Within PBEsol, SnGe2SiO8 in Cmmm is found to have a hole mass (harmonic mean over directions) of 1.380 m_e, a shear modulus (Hill average) of 130.2 GPa, a Young's modulus (Hill average) of 328.4 GPa, a Poisson's ratio (Hill average) of 0.261 and a longitudinal speed of sound in a polycrystal of 8.188 km/s. Within r2SCAN+rVV10, AsSb in No. 123 is found to have a density of states within about 0.2 eV of the Fermi level of 0.450 states/eV per atom. Within PBEsol, ScNO4 in No. 141 is found to have an electron effective mass of 0.95 m_e. Within PBE, M'-LuTaO4 in P2/c (at 5 GPa) is found to have a calculated band gap of 4.0 eV. FeKS2 in No. 15 was studied in PBE (remark: doubtful: it includes the strain energy of another functional's geometry), where its formation energy equals -0.8 eV/atom. Ti2FeS4 in No. 12 ((001) biaxial strain, ε = +2%) was studied in LDA, where its energy relative to the unstrained cell equals 9.769 meV/atom and its mean in-plane stress, positive in tension equals 5.305 GPa. Within PBEsol, Sc2In2GaN5 in R3m (remark: doubtful) is found to have a hole mass (harmonic mean over directions) of 0.447 m_e. Measurements on Mo2N (I41/amd) find a formation enthalpy of -81.89 kJ/mol, or -0.2829 eV/atom (powder, 298 K, combustion calorimetry). Within LDA, Mo2N in No. 166 (remark: doubtful: it includes the strain energy of another functional's geometry) is found to have a formation energy of -0.5 eV/atom. Within PBEsol, InBNSb in No. 156 is found to have a lattice constant a of 3.599 Å, a lattice constant c of 6.112 Å, a density of 6.332 g/cm³, a mean distance to the nearest neighbour of 1.893 Å, a shortest distance from Sb to its first shell of neighbours of 2.295 Å and a longest distance from Sb to its first shell of neighbours of 2.295 Å. Within HSE06@PBE, rhombohedral perovskite NbKO3 is found to have a calculated band gap of 4.0 eV. B2 AlNi in No. 221 (uniaxial strain ε = -1% along [111]) was studied in EAM (force field), where its energy relative to the unstrained cell equals 1.072 meV/atom and its uniaxial stress, positive in tension equals -3.070 GPa. FeTi2BaF11 in No. 87 was studied in PBE+U, where its largest spin moment on one atom equals 3.770 μB. TiWN in P3m1 (-1.5% uniaxial strain along [0001]) was studied in revTPSS, where its density of states within about 0.2 eV of the Fermi level equals 0.387 states/eV per atom and its mean Fermi velocity equals 5.411 10⁵ m/s. SnTiTe in No. 156 was studied in r2SCAN (remark: doubtful: it includes the strain energy of another functional's geometry), where its formation energy equals -0.3 eV/atom. Within PBEsol, tetragonal LaC2 (uniaxial strain ε = +0.8% along [001]) is found to have a mean transverse strain of -0.089 %. SnSi4C in P3m1 (-1.6% biaxial strain in the (0001) plane) was studied in PBEsol, where its volume equals 18 Å³/atom. Within PBEsol, GeSiN2O in No. 9 ((001) biaxial strain, ε = +1%) is found to have a longest distance from O to its first shell of neighbours of 1.773 Å and a strain normal to the (001) plane of -0.236 %. PtZrS2Se2 in No. 10 was studied in optB88-vdW, where its volume equals 23 Å³/atom. Within PBEsol, Ge2CO6 in No. 5 ((001) biaxial strain, ε = -1.6%) is found to have an energy relative to the unstrained cell of 2.212 meV/atom and a mean in-plane stress, positive in tension of -1.826 GPa. Within PET-OMAD-S (machine-learned potential), TaSiC2 in No. 160 is found to have a shear modulus (Hill average) of 88.50 GPa, a Young's modulus (Hill average) of 232.1 GPa, an elastic constant C11 of 360.0 GPa, an elastic constant C12 of 110.8 GPa, an elastic constant C13 of 129.9 GPa and an elastic constant C33 of 388.1 GPa. TiZrS4 in No. 164 was studied in HSE06 (remark: doubtful: the step to a band edge, which was taken from another method's bands, may not hold here), where its calculated band gap equals 0.8 eV. Within PBEsol, HgCdSe2 in No. 156 is found to have a bulk modulus of 52 GPa. MoC in No. 194 was studied in PBE, where its volume equals 10 Å³/atom. Within WC, GaBePt2 in No. 225 is found to have a formation energy of -0.6 eV/atom. Within PBEsol, Al3NO3 in R-3m (+2% uniaxial strain along [0001], other dimensions held) is found to have a static dielectric constant of 11. Within PBE, In2AsSb in Pmn21 is found to have a formation energy of -0.2 eV/atom. In experiments on Mg3Sb2 (P-3m1), the volume is 26.18 Å³/atom (diffraction). Mg3Sb2 in P-3m1 was studied in revPBE, where its volume equals 27 Å³/atom. Within PBE, Ti5CN4 in No. 71 is found to have a density of states within about 0.2 eV of the Fermi level of 0.387 states/eV per atom. PdCo in P3m1 was studied in PBE (remark: doubtful: it includes the strain energy of another functional's geometry), where its formation energy equals 0.1 eV/atom. Ti2SrCaO6 in No. 99 was studied in PBE+U (remark: doubtful), where its volume equals 12 Å³/atom. GaIn3PSb2As in No. 25 (uniaxial strain ε = -2% along [001]) was studied in PBEsol, where its volume equals 29 Å³/atom. Within SevenNet-l3i5 (machine-learned potential), Zr3SiO8 in No. 47 is found to have a formation energy of -2.8 eV/atom.